With r2SCAN+rVV10, we obtain for ordered Mg0.75Cd0.25Te (space group P-43m, cubic) a formation energy of -0.90 eV/atom.

Calculations on Cu3TeS3Cl (space group R3m) with r2SCAN+rVV10 yield a crystallographic density D_x of 4.75 g/cc, a decomposition energy ΔE_d (compound minus competing phases) of 19 meV atom⁻¹ and a cohesive energy of the solid of 3.50 eV/atom.

With r2SCAN, we obtain for Ba2ScReO6 (space group Fm-3m) a maximum magnetic moment on an individual atom of 0.86 Bohr magnetons, a saturation magnetization of 0.00 T, a magnitude of the spin polarization at the Fermi level of 0.0 % and an E(lowest non-FM order) − E(FM) of -14.8 meV per magnetic atom. As measured, it has an ordered moment of 0.52 μB (powder, for Re, 6 K, elastic neutron scattering).

With r2SCAN, we obtain for BaRuO3 (space group P63/mmc, hexagonal) a mean atomic volume of 14.5 Å3/atom. In experiments on BaRuO3 (R-3m), the volume is 13.78 Å³/atom (diffraction).

Calculations on HfFeSb (space group Pnma, orthorhombic) with r2SCAN yield a magnetic moment per atom of 0.00 μ_B/atom.

With HSE06, we obtain for Ag3PS4 (space group Pmn21, orthorhombic) a theoretical energy gap of 2.34 eV. As measured, Ag3PS4 (Pmn21) has an optical gap of 2.43 eV (at room temperature, by diffuse reflectance).

With BEEF-vdW, we obtain for LiBO2 (space group I-42d, tetragonal) a crystallographic density D_x of 2.81 g/cc. As measured, LiBO2 (P21/c) has a density of 2.223 g/cm³ (298 K).

With r2SCAN+U, we obtain for Fe2V4O13 (space group P-4, tetragonal) a magnetic moment per atom of 0.00 μ_B/atom.

Calculations on HgPt2I6 (space group P21/c, monoclinic) with HSE06 yield a theoretical E_g^dir of 2.45 eV.

Calculations on Mn2TaMoO6 (space group R3, rhombohedral) (transition: Curie) with r2SCAN+U fit to orders, Monte Carlo yield a Curie temperature from energy mapping of 209 K.

Calculations on BaCoOS (space group Cmcm) with r2SCAN yield a mean atomic volume of 19.2 Å3/atom.

Calculations on CeNiAl (space group P-62m, hexagonal) with PBE yield a magnetic moment per atom of 0.00 μ_B/atom.

Calculations on BaCrSi2O6 (space group I4/mmm, tetragonal) with r2SCAN+U yield a maximum magnetic moment on an individual atom of 2.88 Bohr magnetons, a saturation magnetization of 0.00 T and an E(lowest non-FM order) − E(FM) of -186.9 meV per magnetic atom.

Calculations on Ta4RuC3 (space group P-6m2, hexagonal) with r2SCAN yield a theoretical energy gap of 0.00 eV.

With r2SCAN, we obtain for V2FePt3 (space group C2/m, monoclinic) a magnetic moment per atom of 0.00 μ_B/atom.

Calculations on Cs2ThBr6 (space group Fm-3m, cubic) (compare: mixture) with PBEsol yield a volume V from the PBE functional revised for solids (PBEsol) of 38.32 Å3/atom and an energy of formation ΔE_f (GGA-PBEsol) of -1.823 eV/atom.

Calculations on ordered CsBa0.5Sr0.5Bi (space group Pmn21, orthorhombic) with r2SCAN+rVV10 yield a crystallographic density D_x of 5.30 g/cc, a decomposition energy ΔE_d (compound minus competing phases) of 7 meV atom⁻¹ and a cohesive energy of the solid of 2.72 eV/atom.

Calculations on NaPF6 (space group P63/m) with r2SCAN yield a shear elastic modulus of 10 GPa and a modulus of elasticity of 24 GPa.

With r2SCAN, we obtain for NbVO2 (space group Cmmm, orthorhombic) a crystallographic density D_x of 6.39 g/cc, a cohesive energy of the solid of 6.39 eV/atom and a Fermi-level density of states of 0.56 per eV per atom.

Calculations on NaEuTi2O6 (space group P1, triclinic) with the free ion's multiplets yield a free-ion μ_eff of the f ion at 300 K of 3.1 Bohr magnetons.

With r2SCAN, we obtain for Ba2Fe5O8(BO3) (space group P3, trigonal) a maximum magnetic moment on an individual atom of 3.86 Bohr magnetons, a saturation magnetization of 0.23 T and an E(lowest non-FM order) − E(FM) of -361 meV per magnetic atom.

Calculations on K2PdAs2 (space group Cmcm, orthorhombic) with HSE06 with spin-orbit coupling yield a theoretical energy gap of 1.56 eV.

Calculations on SmRh2In (space group Fm-3m, cubic) with PBE yield a B_0 of 123 GPa.

With r2SCAN+D4, we obtain for B2 HgTe a magnetic moment per atom of 0.00 μ_B/atom.

Calculations on CaCu(CO3)2 (space group P-1, triclinic) with r2SCAN yield a shear elastic modulus of 37 GPa and a modulus of elasticity of 96 GPa.

Calculations on BiCrO3 (space group I-42d, tetragonal) with PBE+U yield a magnetic moment per atom of 0.47 μ_B/atom. Experimentally, BiCrO3 (C2/c) has a saturation moment per atom of 0.01 μB (in a saturating field, approximate weak net moment of antiferromagnet, below 120 K).

Calculations on CeTl (space group Cmcm) with r2SCAN yield a mean atomic volume of 29.7 Å3/atom.

With r2SCAN, we obtain for LaAuPb (space group P63mc, hexagonal) (non-spin-polarized) a formation energy of -0.84 eV/atom.

Calculations on Ba3CrS5 (space group P63/mcm, hexagonal) with PBE yield a mean atomic volume of 25.0 Å3/atom.

With HSEsol, we obtain for cubic Cs2NaLaBr6 a mean atomic volume of 38.0 Å3/atom.

With PBE, we obtain for TlFeBr3 (space group Amm2) a crystallographic density D_x of 5.46 g/cc and a cohesive energy of the solid of 2.82 eV/atom.

Calculations on Zr5SnBi2 (space group C2/c, monoclinic) with PBE yield a crystallographic density D_x of 8.74 g/cc, a decomposition energy ΔE_d (compound minus competing phases) of 10 meV atom⁻¹, a cohesive energy of the solid of 5.32 eV/atom and a Fermi-level density of states of 0.75 per eV per atom.